DFT results

Q: What does DFT-r2SCAN give for W substituting for Cu (site 1 of 2) in kesterite Cu2ZnSnSe4 (I-4) (1 in 8)?
A: The lattice constant a is 5.743 Å, the lattice constant c is 11.51 Å, the mean distance from the doped site to its 4 nearest neighbours is 2.409 Å and the change in volume per atom is 2.646 %.

Task: estimate the DFT-r2SCAN result for the point defect W(Zr) in Zr2InN MAX phase (W doping level: 6.25%).
Answer: lattice constant a 3.266 Å, lattice constant c 14.90 Å, mean distance from the doped site to its 3 nearest neighbours 2.217 Å and change in volume per atom -1.562 %

Q: What does DFT-PBEsol give for high-pressure delta-divanadium pentoxide?
A: The lattice constant a is 11.85 Å, the lattice constant b is 4.639 Å, the lattice constant c is 5.305 Å and the β of the conventional cell is 103.7 °.
As measured, it has a = 11.964, b = 4.699, c = 5.325 Å (powder, on the paper's own axes).

Q: What does DFT-r2SCAN give for the point defect Sb(Ge) in BaAuGe (#198) (1 out of 8)?
A: The lattice constant a is 6.988 Å, the mean distance from the doped site to its 3 nearest neighbours is 2.741 Å and the change in volume per atom is 2.093 %.

Task: estimate the DFT-r2SCAN result for Sr2CuO2Cl (#166).
Answer: lattice constant a 4.011 Å and lattice constant c 27.45 Å

Task: estimate the DFT-r2SCAN result for Ga2Al4P3As3 (#6).
Answer: lattice constant a 6.820 Å, lattice constant b 3.939 Å and lattice constant c 9.643 Å

Task: estimate the DFT-r2SCAN result for the point defect Cl(O) in Zr3O (#182) (1 out of 6).
Answer: lattice constant a 5.695 Å, lattice constant c 5.284 Å, mean distance from the doped site to its 6 nearest neighbours 2.474 Å and change in volume per atom 3.290 %

Task: estimate the DFT-PBEsol result for a thin film exposing the (010) face of CaAgGe2 (film thickness ~8 Å, plane indexed on the ordered lattice).
Answer: lattice constant a 4.347 Å, lattice constant b 9.221 Å, mean distance to the nearest neighbour 2.665 Å and height between the outermost atoms 6.694 Å

Q: What does DFT-r2SCAN give for Ca2RuZn3 (#166)?
A: The lattice constant a is 5.442 Å and the lattice constant c is 13.06 Å.

Q: What does DFT-r2SCAN give for CdMg2S2Se (Cm)?
A: The lattice constant a is 7.132 Å, the lattice constant b is 4.118 Å, the lattice constant c is 10.34 Å, the density is 3.417 g/cm³, the mean distance to the nearest neighbour is 2.498 Å and the mean distance from Cd to its 4 nearest neighbours is 2.593 Å.

Q: What does DFT-r2SCAN give for Cu2NiSiO5 (#12)?
A: The lattice constant a is 9.318 Å, the lattice constant b is 6.230 Å, the lattice constant c is 7.925 Å, the density is 4.838 g/cm³, the mean distance to the nearest neighbour is 1.761 Å and the β of the conventional cell is 118.7 °.

Q: What does DFT-r2SCAN give for the point defect Sn(Nb) in La3NbO7 (#20) (1 out of 4)?
A: The lattice constant a is 7.779 Å, the lattice constant b is 11.05 Å, the lattice constant c is 7.849 Å, the mean distance from the doped site to its 6 nearest neighbours is 2.079 Å and the change in volume per atom is 0.378 %.

Q: What does DFT-r2SCAN give for AuAgCuIn3 (C2/m)?
A: The lattice constant a is 9.246 Å, the lattice constant b is 5.607 Å, the lattice constant c is 9.323 Å, the density is 9.893 g/cm³, the mean distance to the nearest neighbour is 2.760 Å and the β of the conventional cell is 97.99 °.

Task: estimate the DFT-PBEsol result for the point defect Ni(Ir) in TbIrSi3 (#107) (1 out of 5).
Answer: lattice constant a 4.132 Å, lattice constant c 9.670 Å, mean distance from the doped site to its 5 nearest neighbours 2.248 Å and change in volume per atom -1.606 %

Q: What does DFT-r2SCAN give for YNbNi2Sn2 (R3m)?
A: The lattice constant a is 4.322 Å and the lattice constant c is 21.67 Å.

Q: What does DFT-r2SCAN give for the point defect Pd(Au) in Zr2AuAl2 (#12) (Pd doping level: 8.33%)?
A: The lattice constant a is 10.28 Å, the lattice constant b is 4.213 Å, the lattice constant c is 9.891 Å, the mean distance from the doped site to its 4 nearest neighbours is 2.498 Å and the change in volume per atom is -0.161 %.

Q: What does DFT-PBEsol give for CoIn2Cu2 (#69)?
A: The lattice constant a is 4.386 Å, the lattice constant b is 4.389 Å, the lattice constant c is 16.39 Å, the density is 8.749 g/cm³, the mean distance to the nearest neighbour is 2.558 Å and the mean distance from In to its 12 nearest neighbours is 3.018 Å.

Q: What does DFT-r2SCAN give for the point defect Ba(Cs) in Cs2NiP2S6 (#14) (1 out of 8)?
A: The lattice constant a is 6.001 Å, the lattice constant b is 12.61 Å, the lattice constant c is 9.528 Å, the mean distance from the doped site to its 17 nearest neighbours is 3.766 Å and the change in volume per atom is -1.732 %.

Task: estimate the DFT-r2SCAN result for As substituting for N in theta-TaN (P-6m2) (1 in 18).
Answer: lattice constant a 2.971 Å, lattice constant c 2.918 Å, mean distance from the doped site to its 6 nearest neighbours 2.384 Å and change in volume per atom 3.551 %

Q: What does DFT-r2SCAN give for Al3PAsSb (P1)?
A: The lattice constant a is 4.081 Å, the lattice constant b is 7.085 Å and the lattice constant c is 10.81 Å.

Q: What does DFT-r2SCAN give for Ag5In4 (P-1)?
A: The lattice constant a is 4.292 Å, the lattice constant b is 5.047 Å, the lattice constant c is 9.366 Å, the density is 9.162 g/cm³, the mean distance to the nearest neighbour is 2.906 Å and the shortest distance between two atoms is 2.868 Å.

Task: estimate the DFT-r2SCAN result for ordered CdS0.875Se0.125 (#156).
Answer: lattice constant a 4.189 Å and lattice constant c 27.26 Å

Task: estimate the DFT-HSE06 result for the point defect Ga(B) in In3BN4 (#186) (Ga doping level: 16.7%).
Answer: lattice constant a 6.609 Å, lattice constant c 5.371 Å, mean distance from the doped site to its 4 nearest neighbours 1.936 Å and change in volume per atom 2.459 %

Task: estimate the DFT-PBEsol result for a (10-10) film of Hf6Sb2As (about 13 Å thick (on the ordered crystal's own axes)).
Answer: lattice constant a 3.802 Å, lattice constant b 7.463 Å, mean distance to the nearest neighbour 2.766 Å and height between the outermost atoms 11.04 Å

Q: What does DFT-HSE06 give for the point defect Ir(In) in indium orthovanadate (#63) (1 out of 6)?
A: The lattice constant a is 5.685 Å, the lattice constant b is 8.554 Å, the lattice constant c is 6.594 Å, the mean distance from the doped site to its 6 nearest neighbours is 2.032 Å and the change in volume per atom is -1.901 %.

Task: estimate the r²SCAN+rVV10 result for the point defect Au(Ge) in germanium(II) iodide (#186) (1 out of 8).
Answer: lattice constant a 4.206 Å, lattice constant c 13.84 Å, mean distance from the doped site to its 6 nearest neighbours 2.984 Å and change in volume per atom -0.394 %

Q: What does DFT-PBEsol give for the point defect Lu(Mg) in magnesium metagermanate ilmenite (1 out of 8)?
A: The lattice constant a is 5.036 Å, the lattice constant c is 13.90 Å, the mean distance from the doped site to its 6 nearest neighbours is 2.194 Å and the change in volume per atom is 3.902 %.

Task: estimate the DFT-r2SCAN result for Rb2AgBr3 (#62).
Answer: lattice constant a 9.624 Å, lattice constant b 4.679 Å and lattice constant c 18.77 Å

Task: estimate the DFT-PBEsol result for Au4SiSb11Se12 (#8).
Answer: lattice constant a 22.54 Å, lattice constant b 7.831 Å and lattice constant c 8.019 Å

Task: estimate the DFT-r2SCAN result for Nb3IrPt2 (#123).
Answer: lattice constant a 2.821 Å, lattice constant c 12.10 Å, density 14.85 g/cm³, mean distance to the nearest neighbour 2.800 Å and shortest distance between two atoms 2.779 Å

Q: What does DFT-PBEsol give for TeSe (#19)?
A: The lattice constant a is 6.303 Å, the lattice constant b is 6.568 Å, the lattice constant c is 11.01 Å, the density is 6.021 g/cm³, the mean distance to the nearest neighbour is 2.651 Å and the shortest distance between two atoms is 2.553 Å.

Q: What does DFT-HSE06 give for the point defect Ag(Cu) in chalcopyrite copper gallium ditelluride (#122) (Ag doping level: 10%)?
A: The lattice constant a is 6.090 Å, the lattice constant c is 12.06 Å, the mean distance from the doped site to its 4 nearest neighbours is 2.753 Å and the change in volume per atom is 1.132 %.